DFT results

SCAN gives SiTiZr [I4/mmm, No. 139] an average volume per atom of 17.5 Å³/atom.

DFT-PBEsol gives SeSn3Te2 [C2/c, No. 15] (-1.6% isotropic strain within the (001) plane) an average volume per atom of 29.0 Å³/atom.

EAM (force field) gives Mo5W2 [I4/mmm, No. 139] an average volume per atom of 15.8 Å³/atom.

DFT-HSE06 gives GeHf2Pt [P2_1/m, No. 11] (+0.5% isotropic strain within the (001) plane) an average volume per atom of 19.1 Å³/atom.

WC gives aluminum telluride [I4_1md, No. 109] an average volume per atom of 35.1 Å³/atom.

DFT-HSE06 gives AlNiTi6 [Pm-3, No. 200] (+0.5% isotropic strain within the (001) plane) an average volume per atom of 15.8 Å³/atom.

DFT-PBEsol gives Co3Pd [P63/mmc] (spins ferromagnetic) an average volume per atom of 11.6 Å³/atom.

MACE-MPA-0 (machine-learned potential) gives Co2NiGa3 [P4/mmm] (-1% biaxial strain in the (001) plane) (remark: doubtful: it relaxed to a cell whose proportions differ from the given one's by over 8%) an average volume per atom of 12.1 Å³/atom.

LAK gives PdIn [Pm-3m] (+1.5% biaxial strain in the (111) plane) an average volume per atom of 19.1 Å³/atom.

DFT-r2SCAN gives Mo3Au5 [Cmmm] (at 6 GPa) an average volume per atom of 16.3 Å³/atom.

DFT-HSE06 gives AlCa2O6Ta [Fm-3m, No. 225] an average volume per atom of 11.3 Å³/atom.

DFT-PBEsol predicts that C15 Cr2Ti (ε_[111] = -1.2%, uniaxial) has an average volume per atom of 12.9 Å³/atom. In the lab, unstrained Cr2Ti (P63/mmc) shows a volume of 14.05 Å³/atom (diffraction).

DFT-PBEsol predicts that InGa3Al4As8 [C2] (at 1.5 GPa) has an average volume per atom of 23.1 Å³/atom.

DFT-r2SCAN predicts that B2GaInSb4 [P1, No. 1] has an average volume per atom of 24.6 Å³/atom.

HSE12 gives Ge5Ti4V2 [Ibam, No. 72] an average volume per atom of 14.8 Å³/atom.

DFT-PBEsol predicts that Cu6Sn [R-3m, No. 166] (+1.5% isotropic strain within the (10-10) plane) has an average volume per atom of 12.9 Å³/atom.

DFT-PBEsol gives diiron carbide [I4/mcm, No. 140] an average volume per atom of 8.4 Å³/atom.

PET-OMat-S (machine-learned potential) gives Al6CoCu3Ni2 [Pm, No. 6] (+4.5% isotropic strain within the (001) plane) an average volume per atom of 13.1 Å³/atom.

DFT-HSE06 predicts that NaLiCa2I6 [R3] has an average volume per atom of 37.9 Å³/atom.

DFT-HSE06 gives CoPt2Zn [P4mm, No. 99] an average volume per atom of 14.4 Å³/atom.

rigid-ion Morse (force field) gives LiAlSiGeO6 [P2] an average volume per atom of 13.9 Å³/atom.

DFT-PBEsol predicts that scheelite-type barium tungstate (-2% isotropic strain within the (100) plane) has an average volume per atom of 16.3 Å³/atom.

vdW-DF2 gives MoTa4Ti [F-43m, No. 216] an average volume per atom of 19.7 Å³/atom.

DFT-HSE06 gives CoNiY2 [P4/mmm, No. 123] an average volume per atom of 20.3 Å³/atom.

DFT-r2SCAN predicts that MnNiZn6 [Fm-3m] (remark: not the ground state) has an average volume per atom of 13.2 Å³/atom.

MACE-MPA-0 (machine-learned potential) predicts that CrRh [Amm2, No. 38] has an average volume per atom of 13.1 Å³/atom.

DFT-PBEsol gives Co8Cu2GaIn5 [I4/mmm, No. 139] an average volume per atom of 13.3 Å³/atom.

DFT-PBEsol predicts that CrNb5 [Cmmm, No. 65] has an average volume per atom of 16.5 Å³/atom.

PET-MAD-S 1.6 (machine-learned potential) gives As2S2SiV2 [P-6m2, No. 187] an average volume per atom of 17.8 Å³/atom.

SevenNet-l3i5 (machine-learned potential) gives Ti4BC [Imma] (at 16 GPa) an average volume per atom of 12.2 Å³/atom.

DFT-r2SCAN predicts that Sn6Se5 [C2/m] has an average volume per atom of 27.5 Å³/atom.

MACE-MPA-0 (machine-learned potential) predicts that CoFe2Ni3Pt2 [Pmmm, No. 47] (ε_[100] = -2.25%, uniaxial) has an average volume per atom of 12.5 Å³/atom.